First-principles data

HfWB in No. 156; GGA-PBEsol; bulk modulus: 202 GPa
cinnabar cadmium telluride, using the HgTe cell parameters; GGA-PBEsol; bulk modulus: 34 GPa [experimental value: unstrained CdTe (F-43m): bulk modulus 43.7 GPa]
Mg2LiPd3In2 in No. 115; MACE-MPA-0 (machine-learned potential); bulk modulus: 81 GPa
CoPtAl2 in P3m1; EAM (force field) (remark: doubtful: it relaxed to a cell whose proportions differ from the given one's by over 8%); bulk modulus: 126 GPa